Simulation summary

Formula	Space group	Functional	Remark	Maximum zone-center phonon frequency (no LO-TO splitting) [1/cm]	observed
monoclinic LiSbS2	C2/c	r2SCAN	without LO-TO splitting	298	-
rhombohedral CaMgHf2N4	R-3m	r2SCAN	without LO-TO splitting	668	-
t-zirconium oxide	-	r2SCAN	without LO-TO splitting	648	highest zone-centre phonon 648 cm⁻¹ (tetragonal, powder, Raman spectroscopy)
monoclinic RhSi3SbAs2	Cm	r2SCAN+rVV10	without LO-TO splitting	438	-